First-principles data

Formula  Symmetry  System  Functional  Volume [Å³/atom]  lab value
InTe  Fm-3m  +1.2% biaxial strain in the (111) plane  MACE-MPA-0 (machine-learned potential)  32  unstrained InTe (Fm-3m): volume = 29.22 Å³/atom (diffraction)
SrTiN2  R-3m  -  DFT-LDA  12  -
Cu2PtNi  Pmmm  -  DFT (PBEsol)  12  -
ordered In0.125Ga0.125Al0.75N  P3m1  -  DFT (r2SCAN)  11  -